compound & space group & case & functional & calculated band gap [eV] & measured \\
\hline
HfNiSi₂ & Pmm2, orthorhombic & under 20 GPa pressure & r2SCAN & 0.00 & - \\
SnSi₅Ge₆ & Pm, monoclinic & - & GFN1-xTB (tight binding) & 0.30 & - \\
Sr₂BiTaO₆ & Pmm2, orthorhombic & - & PBE & 1.68 & - \\
zinc-blende SnC & F-43m & -1.6% uniaxial strain along [110] & BLYP & 0.26 & - \\
ordered Sn₀.₇₅Ge₀.₂₅Se & Pm, monoclinic & (001)-plane biaxial strain: +0.5% & r2SCAN+rVV10 & 0.83 & - \\
Pt₂Si & P-62m, hexagonal & - & LDA (VWN) & 0.00 & - \\
B2 ScIr & Pm-3m, cubic & - & HSEsol & 0.00 & - \\
Al4Br7 & R-3m & - & optB86b-vdW & 2.30 & - \\
In2Ga6Se5S3 & P3m1 & -0.75% biaxial strain in the (0001) plane & vdW-DF-cx & 0.92 & - \\
PdNiCu₂Sn₄ & P-3m1, trigonal & - & PBE & 0.00 & - \\
orthorhombic BaTiO₃ & - & (001) in-plane biaxial strain of -2.4%, no out-of-plane cell relaxation & r2SCAN & 2.51 & unstrained BaTiO3 (perovskite, P4mm): band gap = 3.3 eV (approximate) \\
high-temperature V3O5 & C2/c & - & LDA & 0.00 & V3O5 (semiconducting low-temperature phase, P2/c): optical gap = 0.62 eV (single crystal, 296 K, direct-transition plot, approximate, reflectance) \\
Cs₂TiCl₆ & Fm-3m, cubic & - & HSE03 & 3.37 & Cs2TiCl6 (Fm-3m): optical gap = 2.54 eV (film, optical absorption onset) \\
ZrTiS4 & P-4m2 & at 16 GPa & LDA & 0.00 & - \\
ordered W₀.₅Mo₀.₅O₃ & - & nanosheet & HSE06@PBE & 2.86 & - \\
LiAuCl2 & R-3m & on the lattice of LiAgCl2 & PBE & 0.85 & - \\
Fe2SeTe & P4mm & -1.2% biaxial strain in the (001) plane & rev-vdW-DF2 & 0.00 & - \\
IrAsI & - & nanosheet, isotropic in-plane strain of -1.5% & PBE & 0.00 & - \\
Ru₂Mo & C2/c, monoclinic & - & r2SCAN & 0.00 & - \\
Sn₂ZrNbO₆ & Pmm2, orthorhombic & in the unit cell of Ge₂ZrNbO₆ & PBEsol & 0.00 & - \\
Mg₂ZnO₃ & P-3m1, trigonal & uniaxial [0001] strain of -1.6% & GW (G₀W₀@PBE) & 5.34 & - \\
CoSi & P2₁3, cubic & in the unit cell of RhSi & PBEsol & 0.00 & - \\
trigonal Se & P3₂21, trigonal & - & HSE06 & 1.10 & band gap = 1.8 eV (hexagonal selenium, quoted experimental value) \\
La₂FeTiS₆ & Fm-3m, cubic & under 4.5 GPa pressure & PBE & 0.00 & - \\